First-principles data

DFT-r2SCAN predicts that rhombohedral Mg₆ZnO₇ (R3̄m) has a calculated band gap of 4.31 eV.

CHGNet 0.3.0 (machine-learned potential) gives tetragonal Sr₂Mn₂OTe₂F₂ (I4/mmm) (-1.5% [110] uniaxial strain, lateral dimensions fixed) (remark: without LO-TO splitting) a highest optical phonon frequency at Γ of 388 1/cm.

PET-OMat-S (machine-learned potential) gives tetragonal V₃Ta₅ (P4/mmm) an enthalpy of formation of 0.03 eV per atom.

DFT-r2SCAN predicts that orthorhombic Sc₂IrCu (Immm) has a DOS near EF (about ±0.4 eV) of 0.556 states/eV per atom.

DFT-r2SCAN predicts that cubic RhAsSe (P2₁3) (at the lattice parameters of RhAsTe) has an average nearest-neighbor distance ⟨dNN⟩ of 2.513 Å and a Se-site bond length averaged over the 4 nearest neighbours of 2.599 Å.

HISS predicts that orthorhombic W₂Ta (Cmcm) has a wavenumber of the lowest-lying optical phonon at the Brillouin zone centre (negative if imaginary) of 130.4 1/cm.

PBEsol+SOC gives cubic MgYCo₄ (F4̄3m) a DOS near EF (about ±0.2 eV) of 1.300 states/eV per atom, a highest spin moment of any atom of 1.307 μ_B and a maximum absolute m_orb over all atomic sites of 0.098 μ_B. In the lab, MgYCo4 (F-43m) shows an ordered moment of 1 μB (for Co, spontaneous magnetization per Co atom).

DFT-PBEsol gives rhombohedral Sr₂NF (R3̄m) a direction-averaged n(0) of 2.183.

r2SCAN+D3(BJ) predicts that 1T-VSe2 (P-3m1) (+4.5% shear strain between [1-100] and [11-20]) (remark: without LO-TO splitting) has a highest optical phonon frequency at Γ of 314 1/cm.

DFT-HSE06 predicts that tetragonal Au₂ZnCl₄ (I4̄) has a calculated band gap of 2.20 eV.

rVV10 gives monoclinic ZrMoSe₄ (C2/m) a magnetization M of 0.12 μB/atom.

DFT (LDA) predicts that orthorhombic Ag₃PSe₄ (Pmn2₁) (remark: doubtful: it includes the strain energy of another functional's geometry) has an enthalpy of formation of -0.02 eV per atom.

PET-OMat-S (machine-learned potential) predicts that rhombohedral V₅Mo₂ (R3̄m) has a wavenumber of the lowest-lying optical phonon at the Brillouin zone centre (negative if imaginary) of 159.8 1/cm.

DFT-HSE06 gives tetragonal Nb₄Co₃Ir (I4/mmm) (-4.5% [110] uniaxial strain, lateral dimensions fixed) (remark: without LO-TO splitting) a highest optical phonon frequency at Γ of 303 1/cm.

DFT-PBEsol gives trigonal BaCa₂S₃ (P3̄m1) a directional harmonic mean hole mass ⟨1/mh*⟩⁻¹ of 0.501 m_e, a G_Hill of 34.08 GPa, an aggregate Young's modulus Y (VRH) of 84.72 GPa, a c11 of 94.51 GPa and a c12 of 30.13 GPa.

r2SCAN-L gives KGeP (P3m1) an average volume per atom of 25.2 A^3/atom.